Computed values

Crystal; Symmetry; System; experimental value; Theory; Remark; Result
TaSc2Ru3; P4/mmm; -; -; DFT-r2SCAN; -; calculated band gap 0.0 eV
Cs2PtP2; Cmcm; -; -; DFT-PBEsol; doubtful; hole mass (harmonic mean over directions) 0.503 m_e
Sn4MgS5; R-3m; -; -; MACE-MPA-0 (machine-learned potential); -; energy of formation -0.6 eV per atom
HfSnS4; P3m1; (0001)-plane biaxial strain: +1.5%, cell clamped out of plane; -; MACE-MPA-0+D3(BJ) (machine-learned potential); -; "energy relative to the unstrained cell 5.600 meV/atom; mean in-plane stress, positive in tension 2.626 GPa"
MgZn3S4; P-43m; -4.5% biaxial strain in the (001) plane, other dimensions held; -; DFT-PBEsol; -; "energy relative to the unstrained cell 47.14 meV/atom; mean in-plane stress, positive in tension -8.672 GPa"
CsNaCdO2; C2/m; -; -; CAM-B3LYP; -; calculated smallest direct gap 5.645 eV
Ge3Si6C; Cm; uniaxially strained by -1.5% along [001]; -; DFT-r2SCAN; -; lowest optical phonon at the zone centre (negative if imaginary) 103.7 cm⁻¹
Hf2BTe; R-3m; -; -; LDA (VWN); -; "density of states within about 0.2 eV of the Fermi level 0.433 states/eV per atom; mean Fermi velocity 5.031 10⁵ m/s"
MnZnGa; P4/nmm; -; -; DFT-HSE06; "doubtful; without LO-TO splitting"; top optical phonon 229 cm⁻¹
ScAlN2; C2/m; -; -; MACE-MPA-0 (machine-learned potential); -; volume 10 Å³ per atom
Sc2Co; I4/mcm; -; volume = 19.04 Å³/atom (diffraction); DFT-PBEsol; -; volume 18 Å³ per atom
MgAs2; I4122; -; -; DFT-r2SCAN; -; "shear modulus (Hill average) 20.56 GPa; Young's modulus (Hill average) 53.21 GPa; elastic constant C11 52.58 GPa; elastic constant C12 39.35 GPa; elastic constant C13 29.50 GPa; elastic constant C33 90.57 GPa"
Pb3Hf2ZrO9; P3m1; -; -; DFT (LDA); doubtful: it includes the strain energy of another functional's geometry; energy of formation -2.9 eV per atom
Sn5SSe4; I4/mmm; -; -; DFT-r2SCAN; -; volume 27 Å³ per atom
BaAg2GeSSe3; P1; uniaxially strained by +1% along [100]; -; DFT-PBEsol; without LO-TO splitting; top optical phonon 358 cm⁻¹
Li2AgAsS4; I-42m; (100)-plane biaxial strain: +4.5%, cell clamped out of plane; -; HSE03+SOC; -; calculated smallest direct gap 2.614 eV
InAl2Sb3; Imm2; -; -; PET-OMAD-S (machine-learned potential); -; volume 31 Å³ per atom
LaSc2N; R-3m; -; -; rev-vdW-DF2; -; energy of formation -1.0 eV per atom
RbZnInBr6; P312; -; -; DFT-PBEsol; -; "lowest optical phonon at the zone centre (negative if imaginary) 42.70 cm⁻¹; mean electronic relative permittivity 3.394; long-wavelength refractive index (mean over directions) 1.842; birefringence (extraordinary less ordinary index) -0.211"
KRbTl2O2; Cm; -0.8% (010) biaxial strain; -; DFT-r2SCAN; -; "energy relative to the unstrained cell 0.500 meV/atom; mean in-plane stress, positive in tension -0.407 GPa"
Li6AsSb; P-6m2; -; -; WC; -; calculated band gap 0.4 eV
Hf4Nb4MgIn; Cmmm; -; -; DFT-PBEsol; without LO-TO splitting; top optical phonon 254 cm⁻¹
TiRh2Al; P4/mmm; -; -; DFT-HSE06; without LO-TO splitting; top optical phonon 372 cm⁻¹
Ta4AlW5; P4/mmm; +1% biaxial strain in the (001) plane; -; EAM (force field); -; lowest optical phonon at the zone centre (negative if imaginary) 47.34 cm⁻¹
TaPtSi; P63mc; -; -; r2SCAN+rVV10; -; volume 15 Å³ per atom
Y3AuNiCuAl3; P-6; -; -; DFT-r2SCAN; -; density of states within about 0.2 eV of the Fermi level 0.662 states/eV per atom
Nb4Rh4SbP3; P-43m; -; -; r2SCAN+rVV10; -; volume 17 Å³ per atom
Y3CuGa2Al3; P-62m; -; -; DFT-PBEsol; without LO-TO splitting; top optical phonon 304 cm⁻¹
γ-P3N5; -; -; P3N5 (amorphous): optical gap = 5.1 eV (film, approximate value); PBE0-1/3; -; calculated band gap 5.7 eV
MgZn4O5; R-3m; -; -; DFT (LDA); -; volume 9 Å³ per atom
AlGeTe2; R-3m; -; -; MACE-MPA-0 (machine-learned potential); -; energy of formation -0.2 eV per atom
Ta2CrRh9; P-3m1; -; -; DFT-PBEsol; -; volume 14 Å³ per atom